First-principles data

[DFT-PBEsol] GeSiO4 (C2221), Al on the Ge site (Al_{Ge}), 1/4 substitution: a-axis lattice constant = 7.192 Å, unit-cell edge length b = 7.203 Å, c-axis lattice parameter = 7.014 Å, average distance from the dopant site to its 4 nearest neighbors = 1.744 Å, ΔV_atom/V_atom = 3.563 %
[DFT-PBEsol] Ge3Si3N8 (C2), Al on the Si site (Al_{Si}) (site 1 of 2), 1/6 substitution: a-axis lattice constant = 9.400 Å, unit-cell edge length b = 6.702 Å, c-axis lattice parameter = 6.588 Å, average distance from the dopant site to its 4 nearest neighbors = 1.877 Å, ΔV_atom/V_atom = 1.514 %
[DFT-PBEsol] Ti3WAl8 (Amm2), Zr on the Ti site (Zr_{Ti}) (site 2 of 3), 1/9 substitution: a-axis lattice constant = 7.908 Å, unit-cell edge length b = 3.904 Å, c-axis lattice parameter = 12.07 Å, average distance from the dopant site to its 12 nearest neighbors = 2.855 Å, ΔV_atom/V_atom = 1.263 %
[DFT-PBEsol] PbSi3 (R3m), As substituting for Si (next to 3 Pb and 1 Si), 4.76% As: a-axis lattice constant = 4.082 Å, c-axis lattice parameter = 20.27 Å, average distance from the dopant site to its 4 nearest neighbors = 2.613 Å, ΔV_atom/V_atom = 0.569 %
[DFT-PBEsol] Al6GaBP8 (I-4m2): a-axis lattice constant = 7.574 Å, c-axis lattice parameter = 10.71 Å
[DFT-PBEsol] Al4P3As (I-42m), at a (001) biaxial strain of -0.5%: a-axis lattice constant = 5.495 Å, c-axis lattice parameter = 11.09 Å
[DFT-r2SCAN] lautite (CuAsS), Se on the S site (Se_{S}), 1/8 substitution: a-axis lattice constant = 11.39 Å, unit-cell edge length b = 3.787 Å, c-axis lattice parameter = 5.433 Å, average distance from the dopant site to its 4 nearest neighbors = 2.404 Å, ΔV_atom/V_atom = 1.320 %
[DFT-r2SCAN] monoclinic caustic soda: a-axis lattice constant = 3.382 Å, unit-cell edge length b = 3.371 Å, c-axis lattice parameter = 5.743 Å, calculated density = 2.115 g cm⁻³, average nearest-neighbour interatomic distance = 1.403 Å, cell angle beta (conventional cell) = 106.4 degrees [experimental value: NaOH (Cmcm): density = 2.03 g/cm³]
[DFT-PBEsol] TiNiGeV (Pmn21): a-axis lattice constant = 4.190 Å, unit-cell edge length b = 5.016 Å, c-axis lattice parameter = 5.101 Å, calculated density = 7.130 g cm⁻³, average nearest-neighbour interatomic distance = 2.502 Å, minimum nearest-neighbour distance = 2.461 Å
[DFT-PBEsol] Si2CGe (Pm): a-axis lattice constant = 6.213 Å, unit-cell edge length b = 3.404 Å, c-axis lattice parameter = 8.438 Å
[DFT-r2SCAN] HfGe2SiO8 (Pm): a-axis lattice constant = 4.451 Å, unit-cell edge length b = 2.916 Å, c-axis lattice parameter = 8.968 Å, calculated density = 6.847 g cm⁻³, average nearest-neighbour interatomic distance = 1.866 Å, average distance from Hf to its 6 nearest neighbors = 2.041 Å
[DFT-r2SCAN] LaCuOS (P4/nmm): a-axis lattice constant = 3.976 Å, c-axis lattice parameter = 8.529 Å, calculated density = 6.170 g cm⁻³, average nearest-neighbour interatomic distance = 2.381 Å, minimum nearest-neighbour distance = 2.357 Å [experimental value: a = 3.996, c = 8.517 Å (diffraction), density = 6.14 g/cm³ (measured density)]
[DFT-PBE] CoNi3Si8 (Pm-3m), Sb on the Si site (Sb_{Si}), 1/16 substitution: a-axis lattice constant = 5.484 Å, average distance from the dopant site to its 4 nearest neighbors = 2.465 Å, ΔV_atom/V_atom = 4.487 %
[DFT-PBEsol] TaVO4 (Cmmm): a-axis lattice constant = 6.549 Å, unit-cell edge length b = 6.653 Å, c-axis lattice parameter = 2.993 Å
[DFT-PBEsol] Y3ScO6 (P3m1), N substituting for O (next to 4 Y), 1 in 18: a-axis lattice constant = 3.587 Å, c-axis lattice parameter = 11.40 Å, average distance from the dopant site to its 4 nearest neighbors = 2.238 Å, ΔV_atom/V_atom = 0.650 %
[PBE+D3(BJ)] Sn3S5Se (P3m1), As on the S site (As_{S}) (site 2 of 5), 1/20 substitution: a-axis lattice constant = 3.703 Å, c-axis lattice parameter = 17.52 Å, average distance from the dopant site to its 3 nearest neighbors = 2.730 Å, ΔV_atom/V_atom = -0.170 %
[DFT-PBE] indium monoarsenide (InAs) (Imm2), Bi on the As site (Bi_{As}), biaxial ε∥ = +3% on (110), doping level 1/16: a-axis lattice constant = 4.325 Å, unit-cell edge length b = 4.496 Å, c-axis lattice parameter = 6.359 Å, average distance from the dopant site to its 4 nearest neighbors = 2.904 Å, ΔV_atom/V_atom = 0.975 %
[DFT-r2SCAN] orthorhombic palladium monosilicide: a-axis lattice constant = 5.570 Å, unit-cell edge length b = 3.470 Å, c-axis lattice parameter = 6.124 Å [experimental value: a = 5.617, b = 3.391, c = 6.153 Å (diffraction, on the paper's own axes)]
[DFT-PBEsol] In2GaAlSb4 (P-4m2), Ge on the Ga site (Ge_{Ga}), 1/4 substitution: a-axis lattice constant = 4.496 Å, c-axis lattice parameter = 12.64 Å, average distance from the dopant site to its 4 nearest neighbors = 2.724 Å, ΔV_atom/V_atom = 0.803 %
[DFT-PBE] Ir3CuCo2Al6 (P-3m1): a-axis lattice constant = 4.192 Å, c-axis lattice parameter = 10.32 Å, calculated density = 9.729 g cm⁻³, average nearest-neighbour interatomic distance = 2.548 Å, minimum nearest-neighbour distance = 2.532 Å
[DFT-r2SCAN] Ga2AlAs2Sb (P3m1), Zn on the Ga site (Zn_{Ga}) (next to 1 As and 3 Sb), 12.5% Zn doping: a-axis lattice constant = 4.091 Å, c-axis lattice parameter = 10.20 Å, average distance from the dopant site to its 4 nearest neighbors = 2.531 Å, ΔV_atom/V_atom = -0.660 %
[DFT-PBEsol] In6As5Sb (P3m1): a-axis lattice constant = 4.345 Å, c-axis lattice parameter = 21.48 Å
[DFT-PBEsol] SnSi3C4 (R3m), under -0.5% of biaxial strain in the (111) plane (on the ordered crystal's own axes): a-axis lattice constant = 6.364 Å, c-axis lattice parameter = 7.846 Å
[DFT-PBEsol] molybdenum diphosphide (MoP2) (C2/m): a-axis lattice constant = 8.448 Å, unit-cell edge length b = 3.128 Å, c-axis lattice parameter = 7.452 Å, calculated density = 6.102 g cm⁻³, average nearest-neighbour interatomic distance = 2.383 Å, cell angle beta (conventional cell) = 119.2 degrees [experimental value: c = 7.472 Å (X-ray diffraction, on the paper's own axes)]